DFT results

* Ge4SSeTe2 [Pm], -1.6% biaxial strain in the (001) plane: r²SCAN+rVV10 cell parameter a 4.565 Å, lattice parameter b 3.865 Å, lattice constant c 11.24 Å, D_calc 5.500 g cm⁻³, average nearest-neighbor distance ⟨d_NN⟩ 2.585 Å, minimum distance from Te to its nearest neighbors 2.709 Å
* ordered W₀.₇₅Mo₀.₂₅S₂ [Pmm2]: GLLB-SC calculated smallest direct gap 1.810 eV; vs measured: W0.75Mo0.25S2 (alloy, P63/mmc): optical gap = 1.9 eV (1 layer, reflectance contrast at room temperature)